{"formula": "Bi₂RuGaO₆", "sg": "P4/mmm, #123", "case": "at 8 GPa", "xc": "PBE+U", "DOS near E_F (about ±0.2 eV) [states/eV per atom]": 0.342, "spin polarisation near the Fermi level [%]": -16.66, "largest atomic spin magnetic moment [Bohr magnetons]": 0.762}
{"formula": "Y₂Ti₂O₃S₃", "sg": "P-4m2, #115", "xc": "DFT-PBE", "DOS near E_F (about ±0.2 eV) [states/eV per atom]": 0.511, "spin polarisation near the Fermi level [%]": -12.30, "largest atomic spin magnetic moment [Bohr magnetons]": 0.171}
{"formula": "SnGe", "sg": "P63/mmc", "xc": "PW91", "DOS near E_F (about ±0.2 eV) [states/eV per atom]": 0.517, "Fermi-surface average of v_F [10⁵ m/s]": 10.68}
{"formula": "SrBi", "sg": "Cmcm, #63", "xc": "DFT-PBEsol", "DOS near E_F (about ±0.2 eV) [states/eV per atom]": 0.748, "Fermi-surface average of v_F [10⁵ m/s]": 4.192}
{"formula": "NbMoCN", "sg": "P3m1", "case": "+0.5% uniaxial strain along [0001]", "xc": "DFT-r2SCAN", "DOS near E_F (about ±0.2 eV) [states/eV per atom]": 0.313, "Fermi-surface average of v_F [10⁵ m/s]": 3.571}
{"formula": "AgPbAs", "sg": "P4₂/mmc, #131", "case": "at 1.5 GPa", "xc": "DFT-PBEsol", "DOS near E_F (about ±0.2 eV) [states/eV per atom]": 0.270}
{"formula": "Heusler TiFe₂Sn", "sg": "Fm-3m, #225", "case": "-1% biaxial strain in the (001) plane", "xc": "PW91", "remark": "doubtful", "DOS near E_F (about ±0.2 eV) [states/eV per atom]": 0.116}
{"formula": "ZrVN₂", "sg": "P-3m1, #164", "case": "-1.5% biaxial strain in the (0001) plane", "xc": "DFT-PBEsol", "DOS near E_F (about ±0.2 eV) [states/eV per atom]": 0.654, "Fermi-surface average of v_F [10⁵ m/s]": 3.348, "strain energy [meV atom⁻¹]": 5.920, "average in-plane stress (tensile positive) [GPa]": -6.663}
{"formula": "γ-VH2", "sg": "Fm-3m", "xc": "DFT (LDA)", "DOS near E_F (about ±0.2 eV) [states/eV per atom]": 0.438, "Fermi-surface average of v_F [10⁵ m/s]": 3.640, "VRH shear modulus G [GPa]": 99.85, "aggregate Young's modulus Y (VRH) [GPa]": 256.9, "C11 [GPa]": 324.6, "C12 [GPa]": 138.7}
{"formula": "CoNiGeSi", "sg": "P2₁, #4", "case": "+2.4% uniaxial strain along [100], other dimensions held", "xc": "DFT (LDA)", "DOS near E_F (about ±0.2 eV) [states/eV per atom]": 0.500}
{"formula": "L12 NbRu₃", "sg": "Pm-3m, #221", "xc": "TPSS", "DOS near E_F (about ±0.2 eV) [states/eV per atom]": 1.123, "Fermi-surface average of v_F [10⁵ m/s]": 4.860}
{"formula": "CuGaO₂", "sg": "P3m1, #156", "xc": "PBE+U+D3(BJ)", "DOS near E_F (about ±0.2 eV) [states/eV per atom]": 0.262, "Fermi-surface average of v_F [10⁵ m/s]": 1.906, "spin polarisation near the Fermi level [%]": -60.64, "largest atomic spin magnetic moment [Bohr magnetons]": 0.135}
{"formula": "rock-salt HfN", "sg": "Fm-3m", "case": "on the lattice of HfC", "xc": "DFT-PBE", "DOS near E_F (about ±0.2 eV) [states/eV per atom]": 0.342, "Fermi-surface average of v_F [10⁵ m/s]": 9.891}
{"formula": "Ba₂PSbTe₆", "sg": "Fm-3m, #225", "xc": "rSCAN", "DOS near E_F (about ±0.2 eV) [states/eV per atom]": 0.685}
{"formula": "α-Sn", "sg": "Fd-3m", "xc": "vdW-DF-cx", "DOS near E_F (about ±0.2 eV) [states/eV per atom]": 0.078}
{"formula": "Ba₂TiMoO₆", "sg": "P4/mmm, #123", "case": "-1% biaxial strain in the (001) plane", "xc": "DFT-PBE", "DOS near E_F (about ±0.2 eV) [states/eV per atom]": 0.246, "strain energy [meV atom⁻¹]": 2.932, "average in-plane stress (tensile positive) [GPa]": -3.393}
{"formula": "BaSrCr₂O₆", "sg": "Fm-3m, #225", "case": "+3% biaxial strain in the (001) plane", "xc": "DFT-r2SCAN", "DOS near E_F (about ±0.2 eV) [states/eV per atom]": 0.717, "largest atomic spin magnetic moment [Bohr magnetons]": 1.976}
{"formula": "ZnPtAs₂", "sg": "R3m, #160", "xc": "LAK", "DOS near E_F (about ±0.2 eV) [states/eV per atom]": 0.464, "Fermi-surface average of v_F [10⁵ m/s]": 6.131}
{"formula": "Ga₃AlN₃P", "sg": "P3m1, #156", "case": "+1.5% biaxial strain in the (0001) plane, other dimensions held", "xc": "PBE+D3(BJ)", "DOS near E_F (about ±0.2 eV) [states/eV per atom]": 0.061}
{"formula": "Fe₂O₃", "sg": "R-3c, #167", "case": "+1.5% biaxial strain in the (10-10) plane", "xc": "DFT-PBEsol", "DOS near E_F (about ±0.2 eV) [states/eV per atom]": 0.705, "largest atomic spin magnetic moment [Bohr magnetons]": 0.942, "strain energy [meV atom⁻¹]": 1.589, "average in-plane stress (tensile positive) [GPa]": 4.349, "lab value": "unstrained Fe2O3 (α, R-3c): ordered moment = 4.9 μB (for Fe, 4.2 K)"}
{"formula": "LaCrGe₃", "sg": "P6₃/mmc, #194", "case": "+1.5% uniaxial strain along [11-20]", "xc": "vdW-DF-cx", "DOS near E_F (about ±0.2 eV) [states/eV per atom]": 0.392, "spin polarisation near the Fermi level [%]": -34.29, "largest atomic spin magnetic moment [Bohr magnetons]": 1.545, "lab value": "unstrained LaCrGe3 (hexagonal perovskite, P63/mmc): ordered moment = 1.4 μB (for Cr, 5 K, neutron powder diffraction)"}
{"formula": "W₃MoRu₂", "sg": "Amm2, #38", "case": "at 8 GPa", "xc": "DFT-PBEsol", "DOS near E_F (about ±0.2 eV) [states/eV per atom]": 0.802}
{"formula": "NbSn₂S₆", "sg": "P-3m1, #164", "case": "at 2 GPa", "xc": "DFT (LDA)", "DOS near E_F (about ±0.2 eV) [states/eV per atom]": 0.279}
{"formula": "Nb₄TiN₅", "sg": "I4/mmm, #139", "case": "+1% biaxial strain in the (100) plane", "xc": "DFT-PBE", "remark": "doubtful", "DOS near E_F (about ±0.2 eV) [states/eV per atom]": 0.469}